We ran GGA-PBE on ordered Ga$_{0.5}$Al$_{0.5}$Sb (P$\bar{4}$m2, #115) ([110] axis strained by +3%, remaining dimensions unchanged) (remark: without LO-TO splitting) and found that its top zone-centre optical mode is 304 1/cm.

When AlB$_3$Sb$_4$ (P$\bar{4}$3m, #215) (shear strain of +6.75% between the [001] and [110] directions) is calculated with GGA-PBEsol (remark: doubtful: it includes the strain energy of another functional's geometry), the strain energy per atom is 18.79 meV/atom.

We ran GGA-PBEsol on K$_2$TaNbO$_6$ (P4/mmm, #123) (shear strain of +1.2% between the [100] and [001] directions) (remark: doubtful) and found that its orientationally averaged effective hole mass (harmonic average) is 1.456 mₑ.

When Cs2PbSnI6 (Pmc21) is calculated with LDA, the wavenumber of the lowest-lying optical phonon at the Brillouin zone centre (negative if imaginary) is 20.04 1/cm.

We ran HSE06@PBE on B3 ZnO (uniaxial strain ∥ [111]: +0.8%) and found that its calculated smallest direct gap is 2.339 eV. When unstrained ZnO (zinc blende, F-43m) is measured, the band gap is 3.27 eV.

When BiSbTe$_3$ (Immm, #71) is calculated with GGA-PBEsol, the calculated energy gap is 0.00 eV.

When YCrO$_3$ (Pnma, #62) (ferromagnetically ordered) is calculated with PBE+U, the net magnetic moment μ is 0.60 μ_B/atom.

We ran GGA-PBE on CdCrF$_4$ (I4/mcm, #140) and found that its net magnetic moment μ is 0.67 μ_B/atom.

When rutile-type SiO$_2$ (uniaxial strain ∥ [110]: -1.2%) is calculated with r²SCAN, the wavenumber of the lowest-lying optical phonon at the Brillouin zone centre (negative if imaginary) is 230.7 1/cm and the mean electronic dielectric constant ε$_∞$ is 3.254. Experimentally, unstrained SiO2 (amorphous) has an electronic permittivity of 2.098 (extrapolated from visible refractive index, refractive index dispersion).

When Hf$_2$Si$_3$C$_3$Sn$_2$ (R3m, #160) is calculated with GGA-PBEsol (remark: doubtful: it includes the strain energy of another functional's geometry), the E$_{form}$ is 0.28 eV atom⁻¹.

When GaAl2P3 (P3m1) is calculated with PBE0@PBE, the calculated smallest direct gap is 3.536 eV.

When bcc W is calculated with GGA-PBE, the mean atomic volume is 16.1 Å³/atom. Experiment gives it a volume of 15.85 Å³/atom (diffraction).